Calculated properties

We ran r²SCAN on TiCrC2 (R-3m, no. 166) (+1.6% equibiaxial strain in (11-20), other strain components zero) and found that its DOS near EF (about ±0.2 eV) is 0.453 states/eV per atom and its Fermi-surface average of vF is 3.036 10⁵ m/s.

We ran GGA-PBE on KRbAu2 (Fm-3m, no. 225) (-2.4% (001) biaxial strain) and found that its volume per atom is 33.7 Å3/atom.

We ran GGA-PBEsol on γ-TaNO and found that its volume per atom is 13.3 Å3/atom. Measurements on it find a volume of 13.51 Å³/atom (diffraction).

When a sheet of PtSe2 (+2% biaxial strain in its plane) is calculated with GGA-PBE, the ΔE vs. the undeformed cell is 8.930 meV/atom and the mean in-plane 2D stress (positive = tensile) is 1.729 N/m.

We ran SevenNet-0 (machine-learned potential) on L10 NiPt and found that its K0 is 238 GPa.

When NaCaCoF6 (C2/c, no. 15) is calculated with PBE+U, the a is 5.502 Å, the lattice parameter b is 9.400 Å, the c lattice constant is 9.665 Å and the conventional unit-cell parameter β is 90.10 °.

When Cu2InScO4 (P-3m1) is calculated with LDA, the volume per atom is 12.8 Å3/atom.

When GeSi7 (P3m1, no. 156) is calculated with MACE-MPA-0 (machine-learned potential), the volume per atom is 20.9 Å3/atom.